| compound | symmetry | system | experiment | method | remark | theoretical band gap [eV] |
|---|---|---|---|---|---|---|
| BaAg$_2$S$_2$ | P$\bar{3}$m1 | - | - | HSE06 | - | 1.97 |
| CsRbLi$_4$BiSb | Pmm2 | at 4 GPa | - | PBEsol | - | 0.85 |
| W2AlC | P63/mmc | -0.75% biaxial strain in the (10-10) plane | - | HSE12s | - | 0.00 |
| Zr$_4$Si$_4$Se$_3$S | I4mm | - | - | r2SCAN | - | 0.00 |
| ordered Ga$_{0.5}$Al$_{0.5}$Sb | R3m | - | - | HSE06 | - | 0.96 |
| AgNCO | Cmcm | (010) biaxial strain, ε = -0.8% | unstrained AgNCO (Cmcm): optical gap = 4.0 eV (optical) | HSE06+D3 | doubtful: it relaxed to a cell whose proportions differ from the given one's by over 8% | 3.58 |
| CaB$_2$GeO$_6$ | R$\bar{3}$ | - | - | r2SCAN | - | 5.45 |
| rhombohedral Br$_{6}$K$_{2}$LaRb | R3, #146 | (0001) plane strained biaxially by -1% | - | N12-SX | - | 5.89 |